Simulation summary

## FeNi in No. 221
PBEsol results
net magnetic moment μ: 1.75 μB/atom
experimental value: Fe0.5Ni0.5 (alloy, Fm-3m): saturation moment per atom 1.69 μB (experimental value quoted from Swartzendruber et al.)

## FeSe in No. 225
r2SCAN+rVV10 results
remark: not the ground state
net magnetic moment μ: 1.95 μB/atom

## MnKCsF<sub>4</sub> in No. 107
PBEsol+U results
net magnetic moment μ: 0.71 μB/atom

## Hf2Nb2CrN5 in I4/mmm, +1.2% biaxial strain in the (001) plane
PBEsol results
net magnetic moment μ: 0.21 μB/atom

## CoMnSb<sub>4</sub> in No. 10, +1% uniaxial strain along [100]
PBEsol results
net magnetic moment μ: 0.31 μB/atom

## Co3Fe in C2/m, -2.4% biaxial strain in the (001) plane
PBEsol results
net magnetic moment μ: 1.77 μB/atom

## Al<sub>2</sub>InCo<sub>6</sub>Fe<sub>3</sub> in No. 71, -3.6% biaxial strain in the (001) plane
PBEsol results
net magnetic moment μ: 1.23 μB/atom

## L12 FePt3 in Pm-3m
r²SCAN results
remark: not the ground state; doubtful
net magnetic moment μ: 1.20 μB/atom
experimental value: FePt3 (disordered, Fm-3m): saturation moment per atom 1 μB (disordered by plastic deformation, 24.9 at.% Fe)

## Fe6PtNi in P4/mmm, -0.75% biaxial strain in the (110) plane
PBEsol results
net magnetic moment μ: 2.12 μB/atom

## CrCuK<sub>4</sub>S<sub>4</sub> in No. 23, -1% biaxial strain in the (001) plane
LDA results
net magnetic moment μ: 0.30 μB/atom

## VHg<sub>2</sub>MnF<sub>10</sub> in No. 14
PBE+U results
net magnetic moment μ: 0.43 μB/atom

## Ni<sub>6</sub>PdMn in No. 123
LDA results
net magnetic moment μ: 0.63 μB/atom

## FeLi<sub>3</sub>F<sub>6</sub> in No. 148
PBE results
net magnetic moment μ: 0.50 μB/atom

## TiCu<sub>2</sub>MgO<sub>4</sub> in No. 187
MS2 results
remark: doubtful
net magnetic moment μ: 0.08 μB/atom

## MoMnBa<sub>2</sub>O<sub>6</sub> in No. 139
RPBE results
remark: not the ground state
net magnetic moment μ: 0.50 μB/atom

## NiCdAg<sub>3</sub>Se<sub>4</sub> in No. 215, spins ferromagnetic
revPBE results
net magnetic moment μ: 0.13 μB/atom

## CrNi<sub>2</sub>O<sub>5</sub> in No. 63
PBE+U results
net magnetic moment μ: 0.50 μB/atom

## NbV<sub>2</sub>TiO<sub>8</sub> in No. 71
optB88-vdW results
net magnetic moment μ: 0.25 μB/atom

## Fe<sub>2</sub>MnSi in No. 225, -2% uniaxial strain along [111]
LDA results
net magnetic moment μ: 0.75 μB/atom
experimental value: unstrained Fe2MnSi (L2_1, Fm-3m): saturation moment per atom 0.44 μB

## Ni<sub>2</sub>CoPt in No. 160
PBEsol results
net magnetic moment μ: 0.85 μB/atom

## Gd2TiN3 in Immm, -2% biaxial strain in the (100) plane
PBEsol results
net magnetic moment μ: 2.30 μB/atom

## Ni<sub>3</sub>Pt in No. 47, +2.4% uniaxial strain along [010]
PBE results
net magnetic moment μ: 0.56 μB/atom
experimental value: unstrained Ni0.75Pt0.25 (alloy): saturation moment per atom 0.44 μB

## VS<sub>2</sub>, 2D sheet, -1.5% uniaxial strain in its plane, at right angles to a shortest lattice vector
PBEsol results
net magnetic moment μ: 0.28 μB/atom

## VW<sub>3</sub>S<sub>4</sub>Se<sub>4</sub> in No. 187
r2SCAN+rVV10 results
net magnetic moment μ: 0.07 μB/atom

## PtFe<sub>6</sub>Mn in No. 123, +1% uniaxial strain along [110]
PBE results
net magnetic moment μ: 2.10 μB/atom

## Heusler AlFe<sub>2</sub>Cr
PBE results
net magnetic moment μ: 0.24 μB/atom
experimental value: saturation moment per atom 0.417 μB (L2_1)

## NbCrN<sub>2</sub> in No. 166, at 5 GPa
PBEsol results
net magnetic moment μ: 0.46 μB/atom

## Mg3FeB8 in Cmmm, +1.5% biaxial strain in the (001) plane
r²SCAN results
net magnetic moment μ: 0.25 μB/atom

## Ti<sub>2</sub>ZrVN<sub>4</sub> in No. 12
r²SCAN results
net magnetic moment μ: 0.18 μB/atom

## V<sub>2</sub>SbPSe<sub>6</sub>, 2D sheet
revPBE results
net magnetic moment μ: 0.40 μB/atom

## FeIrNi2 in Pmm2, at 3 GPa
PW91 results
net magnetic moment μ: 0.98 μB/atom

## Ni<sub>5</sub>CuFe<sub>2</sub> in No. 47
r²SCAN results
net magnetic moment μ: 1.22 μB/atom